zinc-blende GaSb (F-43m) by DFT-LDA → G$_{VRH}$ 33.49 GPa, Young's modulus (Voigt–Reuss–Hill average) 83.79 GPa, C11 87.39 GPa, C12 40.39 GPa, C44 42.47 GPa, Poisson's ratio from the Hill-averaged bulk and shear moduli 0.251 [measured: shear modulus 34.2 GPa (isotropic average of measured elastic constants), Young's modulus 76 GPa (cubic, 298 K), C11 88.3 GPa (zincblende, 300 K), C12 40.3 GPa (at 298 K, from ultrasonic wave velocities), C44 44.8 GPa (302 K, ultrasonic pulse-echo), Poisson's ratio 0.3 (sphalerite)]
HgCdSeTe (P3m1) by Stillinger-Weber (force field) → C44 17.94 GPa, Poisson's ratio from the Hill-averaged bulk and shear moduli 0.315, v$_{L}$ (polycrystal) 3.236 km/s, polycrystalline shear wave velocity 1.683 km/s, Debye temperature Θ$_{D}$ from the average sound velocity 178.9 K
RuNi$_{2}$IrSi$_{4}$ (Pm), at 6 GPa by DFT-LDA → calculated VBM–CBM gap 0.00 eV
SnGe3Si8 (P3m1), -1.2% biaxial strain in the (0001) plane by DFT (PBEsol) → cell parameter a 3.883 Å, c 19.64 Å, ρ 3.635 g/cc, average nearest-neighbor distance 2.380 Å, shortest Si nearest-neighbour distance 2.346 Å, maximum first-shell Si–neighbour separation r$_{max}$ 2.586 Å
MgSiO$_{3}$ (Cm), at 2.5 GPa by r2SCAN meta-GGA → cell parameter a 11.99 Å, length of lattice vector b 2.796 Å, c 5.951 Å, ρ 3.465 g/cc, average nearest-neighbor distance 1.733 Å, shortest Si nearest-neighbour distance 1.608 Å [measured: MgSiO3 (enstatite (orthorhombic pyroxene), Pbca) at ambient pressure: density 3.198 g/cm³ (single crystal, 298 K)]
VLi$_{2}$Se$_{2}$ (I222) by PET-OMat-S (machine-learned potential) → G$_{VRH}$ 11.85 GPa, Young's modulus (Voigt–Reuss–Hill average) 31.12 GPa, highest Gamma-point phonon wavenumber of the calculated cell 413.2 cm⁻¹, energy difference ΔE with respect to the P-4m2 arrangement having 67% dissimilar-atom pairs -16.30 meV per atom
MgZn4SSe4 (Imm2) by DFT (PBEsol) → formation energy from the elements -0.80 eV per atom
Cd$_{2}$SeTe (P3m1), uniaxially strained by -2% along [1-100] by DFT (PBEsol) → strain energy per atom 1.641 meV per atom, applied uniaxial stress (σ > 0 for tension) -0.790 GPa
NbTaSb$_{2}$O$_{10}$ (Pm), biaxially strained by +2.4% in the (001) plane, cell otherwise fixed by PET-MAD-S 1.6 (machine-learned potential) → strain energy per atom 23.11 meV per atom, mean in-plane stress σ$_{∥}$ (positive = tensile) 10.75 GPa
InAlN2 (R-3m) by PET-OMAD-S (machine-learned potential) → bulk elastic modulus 200 GPa
Sn3SSe5 (P3m1) by HSE06 hybrid DFT → calculated VBM–CBM gap 1.10 eV [measured: Sn3SSe5 (alloy, P-3m1): optical gap 1.41 eV (300 K, piezoreflectance)]
Mn$_{3}$Fe$_{13}$ (P4/mmm) by r2SCAN meta-GGA (remark: doubtful: the cell isn't fully relaxed) → average DOS within approximately ±0.4 eV of the Fermi level 0.862 states/eV per atom, spin polarisation of the electronic states near the Fermi level -51.80 %, largest single-site spin moment (m$_{max}$) 3.468 μB